According to CAM-B3LYP+SOC, HgMgO3Zn (P2/m) has an atomic volume of 12.0 Å3/atom. As measured, ZrSi (Cmcm) has a volume of 17.49 Å³/atom (diffraction). According to DFT-r2SCAN, beta-ZrSi (Cmcm) has an atomic volume of 17.6 Å3/atom. According to rVV10, Se4Sn3Te2 (P-3m1) (ε_[11-20] = +1.6%, uniaxial) (remark: doubtful: it relaxed to a cell whose proportions differ from the given one's by over 8%) has an atomic volume of 28.7 Å3/atom. According to MACE-MPA-0 (machine-learned potential), HfGe (Cmcm) has an atomic volume of 18.4 Å3/atom. At the vdW-DF2 level, Ga2La2Se3Te (Pm) shows an atomic volume of 29.8 Å3/atom. At the DFT-r2SCAN level, BrClF4K6 (C2/m) shows an atomic volume of 24.6 Å3/atom. According to OFR2, Ba2HfN4Zr (I-4) has an atomic volume of 18.8 Å3/atom. In experiments on TiNi2Ga (Fm-3m), the volume is 12.71 Å³/atom (diffraction). According to DFT (LDA), Heusler TiNi2Ga (Fm-3m) has an atomic volume of 11.9 Å3/atom. At the PET-OMat-S+D3(BJ) (machine-learned potential) level, Cd2GaLiTe4 (I-42m) shows an atomic volume of 31.8 Å3/atom. At the DFT-PBEsol level, Na2AgAuSe2 (P-6m2) shows an atomic volume of 22.4 Å3/atom. According to DFT-r2SCAN, ZrMoN (P4/nmm) (at 4 GPa) has an atomic volume of 13.3 Å3/atom. In the lab, unstrained ScVO4 (I41/amd) shows a volume of 11.72 Å³/atom (diffraction). At the DFT-r2SCAN level, scheelite-type ScVO4 (I41/a) (+0.75% biaxial strain in the (001) plane) shows an atomic volume of 10.5 Å3/atom.